Computed values

We ran PBEsol on SrMgAl4 in P6/mmm and found that its average volume per atom is 21.9 Å3/atom. As measured, K2NaRhF6 (Fm-3m) has a volume of 14.62 Å³/atom (diffraction). We ran r2SCAN on K2NaRhF6 in Fm-3m and found that its average volume per atom is 14.5 Å3/atom. Measurements on AgBr (Fm-3m) find a volume of 24.07 Å³/atom (diffraction). When rock-salt AgBr in Fm-3m is calculated with r2SCAN, the average volume per atom is 24.2 Å3/atom. When Zr3SnO8 in Immm is calculated with MACE-MPA-0 (machine-learned potential), the average volume per atom is 13.2 Å3/atom. We ran r2SCAN on IrPtNi2Al4 in C2/m and found that its average volume per atom is 13.0 Å3/atom. When AgCuIn2Se2Te2 in C2 is calculated with HSE06, the average volume per atom is 29.3 Å3/atom. We ran LAK on RbGeH3 (germylrubidium) in P2_1/m and found that its average volume per atom is 18.9 Å3/atom. As measured, Ta3Sn (Pm-3n) has a volume of 18.36 Å³/atom (diffraction). When Ta3Sn in Pm-3n is calculated with r²SCAN-L, the average volume per atom is 18.7 Å3/atom. When Ti3Zn in Pm-3m is calculated with MACE-MPA-0 (machine-learned potential), the average volume per atom is 16.2 Å3/atom. We ran MACE-MPA-0 (machine-learned potential) on Sc4SnGeO4 in Cmmm and found that its average volume per atom is 16.7 Å3/atom. We ran PET-MAD-S 1.6 (machine-learned potential) on LiPF6 (lithium hexafluorophosphate) in Fm-3m and found that its average volume per atom is 12.0 Å3/atom. We ran r²SCAN+rVV10 on Ba3Zn2NiO6 in C2 and found that its average volume per atom is 16.5 Å3/atom. When Sc5Au4In in P4/mmm is calculated with PET-MAD-S 1.6 (machine-learned potential), the average volume per atom is 20.1 Å3/atom. When Zr2TiSnO8 in C222 is calculated with PBEsol, the average volume per atom is 13.4 Å3/atom. We ran PBEsol on Fr4K2ICl5 in P-3m1 and found that its average volume per atom is 41.1 Å3/atom. In the lab, SrTeO4 (Pbcn) shows a volume of 15.40 Å³/atom (295 K, diffraction). When SrTeO4 (strontium tellurate) in P2/c is calculated with HSE06, the average volume per atom is 14.6 Å3/atom. When SrAuSbTe3 in P2_1/m is calculated with PBEsol, the average volume per atom is 30.3 Å3/atom. When In2GaAlO6 in R-3 is calculated with HSE06, the average volume per atom is 10.5 Å3/atom. We ran PBEsol on TiCuB in Cmcm and found that its average volume per atom is 10.6 Å3/atom. When YSc3CNS2 in C2/m is calculated with r2SCAN, the average volume per atom is 15.7 Å3/atom. We ran PET-OMat-S (machine-learned potential) on SnGe2SiS8 in P2 and found that its average volume per atom is 26.2 Å3/atom. When WCo5PtAl in Amm2 is calculated with PBEsol, the average volume per atom is 11.7 Å3/atom. When BeMg2ZnS4 in C2 is calculated with SOGGA11, the average volume per atom is 20.0 Å3/atom. When Al3PAs2 in Imm2 is calculated with GFN1-xTB (tight binding), the average volume per atom is 21.5 Å3/atom.